Simulation summary

Crystal; Symmetry; System; observed; Method; Calculated minimum direct energy gap [eV]
rhombohedral Zn5S3SeTe; R3m, rhombohedral; +1.5% biaxial strain in the (10-10) plane; -; r²SCAN; 0.529
rhombohedral ordered In0.875Al0.125P; R3m, rhombohedral; on the lattice of In7AlAs8; -; PBEsol; 0.187
trigonal MgCd2S3; P3m1, trigonal; +1.2% biaxial strain in the (0001) plane; -; GLLB-SC; 3.096
Ca2AuN; R-3m; on the lattice of Ba2AuN; -; r²SCAN; 0.903
rhombohedral Sr3Zn3BiAs2H3; R3, rhombohedral; at 10 GPa; -; HSE06; 2.202
cubic ordered Mg0.25Zn0.75Te; P-43m, cubic; +1.5% biaxial strain in the (110) plane; unstrained Mg0.25Zn0.75Te (alloy, F-43m): band gap = 2.4 eV (UV-vis-NIR transmittance); HSE06; 2.128
orthorhombic Al3BP2As2; Pmm2, orthorhombic; -; -; HSE06; 1.467
tetragonal B3N2As; I-4m2, tetragonal; at 7.5 GPa; -; HSE06; 1.933
rhombohedral ordered In0.4Al0.6N; R3m, rhombohedral; at 15 GPa; -; GW (G0W0 from HSE06); 2.744
zinc-blende CdO; -; at 3 GPa; CdO (Fm-3m) at ambient pressure: smallest direct gap = 2.3 eV (approximate); AK13; 0.979
Ba3S2Se; P-3m1; -; -; TASK; 3.743
rhombohedral ordered Mg0.5Zn0.5Se; R3m, rhombohedral; at 1.5 GPa; -; PBEsol; 1.655
orthorhombic AgInSeTe; I212121, orthorhombic; -; -; mTASK; 1.037
rhombohedral ordered Ga0.25Al0.75N; R3m, rhombohedral; +2% biaxial strain in the (0001) plane; Ga0.25Al0.75N (alloy, wurtzite, P63mc): band gap = 5.25 eV (film, 300 K, deep-UV photoluminescence); PBEsol; 2.929
tetragonal AgCuIn2Te4; I-4, tetragonal; -; -; r²SCAN+SOC; 0.247
hexagonal ScAlCO; P63mc, hexagonal; -; -; HSE06; 3.448